Crystal & Space group & Case & Method & Calculated minimum vertical band gap [eV] & measured \\
\hline
hafnium(IV) sulfide (HfS$_{2}$) & - & nanosheet, +4% uniaxial strain along a shortest lattice vector & HSE06 hybrid DFT & 2.249 & - \\
HfWO5 & I4mm & - & DFT (PBE) & 1.529 & - \\
Mo4SeTe7 & P3m1 & - & rev-vdW-DF2 & 0.651 & - \\
Ge2ZrSiO6 & Pmm2 & - & r2SCAN meta-GGA & 2.660 & - \\
WTeMo2O12 & P4 & -2.25% biaxial strain in the (100) plane, other dimensions held & GLLB-SC & 2.339 & - \\
MgZn$_{2}$O$_{3}$ & I-4m2 & +1% biaxial strain in the (100) plane, other dimensions held & SCAN & 1.822 & MgZn2O3 (alloy, P63mc): band gap 3.99 eV (film, optical transmission) \\
Cs$_{2}$LiSbBr$_{6}$ & Amm2 & +0.75% shear strain between [001] and [100] & DFT (PBE) & 0.584 & - \\
SnSiO4 & Pc & +2% uniaxial strain along [010] & HSE06@PBE & 5.159 & - \\
Cd4HgTe5 & Imm2 & +1.5% uniaxial strain along [100], other dimensions held & DFT (PBEsol) & 0.256 & unstrained Cd4HgTe5 (alloy, F-43m): band gap 1.05 eV (300 K, optical transmission) \\
RbAgBr$_{2}$ & P-3m1 & - & rSCAN & 2.774 & - \\
Ag$_{2}$PdP$_{2}$O$_{7}$ & C2/c & -1% biaxial strain in the (010) plane & DFT-LDA & 1.267 & - \\
zinc silicon nitride (ZnSiN$_{2}$) & R3m & -2.4% biaxial strain in the (0001) plane & DFT (PBEsol) & 0.846 & - \\
ordered Ge$_{0.75}$Sn$_{0.25}$O$_{2}$ & Immm & - & DFT (PBEsol) & 1.184 & - \\
Zr2N2S & P63/mmc & +3% uniaxial strain along [1-100] & r2SCAN meta-GGA & 1.961 & - \\
ordered GaP$_{0.25}$As$_{0.75}$ & Amm2 & +3% biaxial strain in the (001) plane & GW (G₀W₀@PBE) & 1.017 & GaP0.25As0.75 (alloy, F-43m): band gap 1.72 eV (film, photoluminescence) \\
ordered Ge$_{0.4}$Si$_{0.6}$ & R3m & +3% biaxial strain in the (0001) plane, other dimensions held & GFN1-xTB (tight binding) & 0.550 & - \\
tetragonal barium metatitanate & P4mm & - & HSEsol & 3.562 & smallest direct gap 3.13 eV (tetragonal, single crystal, 298 K, from k^2 extrapolation, optical absorption edge) \\
NbNO & I4$_{1}$md & - & WC & 1.354 & NbNO (P21/c): band gap 2.1 eV (film) \\
alpha-anhydrous cadmium sulfate & Pmn2$_{1}$ & - & PBE0@PBE & 6.286 & - \\
BeZn3S4 & P3m1 & -1% biaxial strain in the (11-20) plane & r2SCAN meta-GGA & 3.276 & - \\
MgHf$_{2}$O$_{5}$ & Cmcm & - & DFT (PBE) & 5.001 & - \\
ordered Ba$_{0.5}$Sr$_{0.5}$TiO$_{3}$ & R3m & - & HSE06 hybrid DFT & 3.567 & Ba0.5Sr0.5TiO3 (alloy, Pm-3m): smallest direct gap 3.96 eV (film, optical transmittance) \\
B$_{2}$AsSb & P-4m2 & -2% biaxial strain in the (001) plane & HSE06 hybrid DFT & 1.680 & - \\
Pb2SnTiO6 & Pmm2 & - & HSEsol & 3.011 & - \\
ordered AlAs$_{0.5}$Sb$_{0.5}$ & R3m & +2.4% biaxial strain in the (10-10) plane, other dimensions held & HSE06@PBE & 0.658 & - \\
ordered Cd$_{0.5}$Zn$_{0.5}$S & P3m1 & +3% biaxial strain in the (0001) plane & DFT-LDA & 1.129 & - \\
elpasolite Rb$_{2}$NaAlF$_{6}$ & - & - & DFT (PBEsol) & 7.080 & - \\
zinc-blende aluminium arsenide & F-43m & +2% biaxial strain in the (111) plane, other dimensions held & GW (G₀W₀@PBE) & 2.274 & unstrained AlAs (F-43m): smallest direct gap 3.1 eV \\
SrPbTi$_{2}$O$_{6}$ & Pmm2 & +2.4% biaxial strain in the (100) plane & DFT (PBEsol) & 2.149 & - \\
ordered PbZr$_{0.6}$Ti$_{0.4}$O$_{3}$ & R3m & - & DFT (PBEsol) & 2.618 & - \\
rock-salt lead monotelluride & Fm-3m & - & GLLB-SC & 1.351 & smallest direct gap 0.32 eV (rocksalt, 300 K) \\
PbSnSSe & Pm & -3% biaxial strain in the (001) plane & GW (G₀W₀@PBE) & 0.840 & - \\